AM05 run on Sn3Pb2Si3 [P3m1] finished: volume = 31 Å³/atom
r²SCAN+SOC run on Mo2RhC [P63/mmc] finished: energy of formation = -0.1 eV/atom
r²SCAN+rVV10 run on 2H-BaNiO3 [P63/mmc], -1.5% biaxial strain in the (10-10) plane finished: volume = 13 Å³/atom; vs observed: unstrained BaNiO3 (P63/mmc): volume = 13.20 Å³/atom (diffraction)
HSE06 run on NiPdAu2In8 [I4/mmm] finished: density of states within about 0.4 eV of the Fermi level = 0.304 states/eV per atom